Computed values

compound	symmetry	case	theory	remark	result	experiment
Mg4NiO5	C2/m	-	r2SCAN meta-GGA	-	shortest interatomic contact 2.079 Å	-
Nb5Te4	I4/m	Lu substituting for Nb (7-fold site), 1 in 15	DFT (PBEsol)	-	electronic DOS in a window of about ±0.4 eV centered on the Fermi energy 0.594 states/eV per atom	-
Cr2Ag2SbS6	C2/m	-	PBEsol+DMFT	-	maximum dynamically screened moment of a d shell in the paramagnetic state 2.923 Bohr magnetons; highest instantaneous on-site magnetic moment of the d electrons 3.177 Bohr magnetons	-
Ba2Sr2Bi2S	I4/mmm	-	HSE06 hybrid DFT	-	mean atomic volume 40 Å^3/atom	-
Y4CuZn2Ga	R-3m	(11-20) surface plane, 4.9 Å thick film	r2SCAN meta-GGA	-	E_vac − EF 3.4 eV	-
Zr2AuAg	P4/mmm	(110) surface plane, 6.5 Å thick film	DFT (PBEsol)	-	surface formation energy 1.5 J m-2	-
Cd3SSeTe	Imm2	(100) surface plane, 6.5 Å thick film	DFT (PBEsol)	-	surface formation energy 0.3 J m-2	-
LiZnCl3	Cmc2_1	2D sheet, 1 ML	DFT-LDA	-	mh* (harmonic average over directions) 1.051 mₑ	-
Zr4Se2Te3S3	Cm	-	r2SCAN+D3(BJ)	-	enthalpy of formation -1.5 eV atom⁻¹	-
Ba2LaRuO6	R-3	In substituting for Ru, 1 in 4	vdW-DF2	not the ground state; doubtful: the moment doesn't fit the electron count, so bands are partly filled on this k-mesh	total magnetization of the cell 8.347 Bohr magnetons; largest atomic spin magnetic moment 1.596 Bohr magnetons	-
TaNb7N4	P3m1	O substituting for N (site 2 of 4), 1 in 16	r2SCAN meta-GGA	-	substitution energy -0.4 eV	-
MgCuAs	-	slab cut parallel to the (11-20) plane, ~8 Å thick, indexed on the ordered crystal's axes, outermost Mg replaced by Cd	HSEsol+SOC	-	theoretical E_gap 0.7 eV	-
Cs5HF4	I4/m	(110) surface, 6.7 Å film	HSE12s	-	theoretical E_gap 3.2 eV	-
L12 Ni3Fe	-	Be_{Fe}, substituted fraction x = 1/8	MACE-MPA-0 (machine-learned potential)	-	substitution energy -0.3 eV	-
Ra2MgSb2	Ibam	-	HSE06 hybrid DFT	-	theoretical largest gap near EF 1.304 eV; theoretical energy gap between occupied and unoccupied states 1.304 eV	-
Ti2Sn	P6_3/mmc	Pd_{Sn}, 16.7% Pd substitution	HSE06 hybrid DFT	-	electronic DOS in a window of about ±0.4 eV centered on the Fermi energy 0.653 states/eV per atom	-
MgScNi	Cmcm	(001) surface plane, 9.4 Å thick film	HSE06 hybrid DFT	-	E_vac − EF 3.4 eV	-
LiSb3O4Cl2	Amm2	-	HSE06 hybrid DFT	-	mean atomic volume 17 Å^3/atom	-
MgCd4Se5	I-4	-	r2SCAN meta-GGA	-	mean atomic volume 28 Å^3/atom	-
Rb2N3I	P4/mbm	(100) surface plane, 12.4 Å thick film	DFT (PBEsol)	-	CBM depth below vacuum 1.4 eV	-
FeAl3Si2	Pbcn	Ge substituting for Al (10-fold site), 1 in 12	DFT (PBEsol)	-	substitution energy 0.6 eV	-
Pd5AuCu2	I4/mmm	-	r2SCAN+SOC	-	electronic DOS in a window of about ±0.4 eV centered on the Fermi energy 0.840 states/eV per atom	-
CuPS3	P42/mnm	-	HSE12	-	theoretical largest gap near EF 2.730 eV; theoretical energy gap between occupied and unoccupied states 2.730 eV	band gap = 2.2 eV (298 K, UV-vis diffuse reflectance)
AgSn2InTe4	P2/m	neutral Ag interstitial, 32-atom cell	r2SCAN meta-GGA	-	maximum change in position of a host atom 0.355 Å	-
CaS2O6	-	Sc_{Ca} in a sheet, substituted fraction x = 1/4	r2SCAN meta-GGA	-	total magnetization of the cell 1 Bohr magnetons; largest atomic spin magnetic moment 0.671 Bohr magnetons	-
VCu2	-	slab cut parallel to the (101) plane, thickness ≈ 10 Å, indexed as {331} in the underlying cubic cell, Ni substituted for the outermost Cu	HSE06 hybrid DFT	-	E_vac − EF 4.3 eV	-
nickel digermanide	Fm-3m	(311) surface plane, 8.5 Å thick film	r2SCAN meta-GGA	-	surface formation energy 1.0 J m-2	-
Na2CdSnS4	I-4	-	PET-OMat-S (machine-learned potential)	-	mean atomic volume 28 Å^3/atom	-
V6AlFeN2	Amm2	-	HSE06 hybrid DFT	-	electronic DOS in a window of about ±0.4 eV centered on the Fermi energy 0.520 states/eV per atom; mixing energy relative to V3FeN and V3AlN in the Cmcm structure 11.41 meV/atom	-
Pu2Pt	Pnma	-	HSE06 hybrid DFT	-	electronic DOS in a window of about ±0.4 eV centered on the Fermi energy 0.735 states/eV per atom; spin polarisation near the Fermi level 35.61 %; largest atomic spin magnetic moment 5.028 Bohr magnetons	-
ZrRuAl	P31m	-	DFT (PBEsol)	-	electronic DOS in a window of about ±0.4 eV centered on the Fermi energy 0.683 states/eV per atom	-
LuNi4Cd	F-43m	neutral He interstitial, 24-atom cell	r2SCAN+rVV10	-	electronic DOS in a window of about ±0.4 eV centered on the Fermi energy 0.738 states/eV per atom	-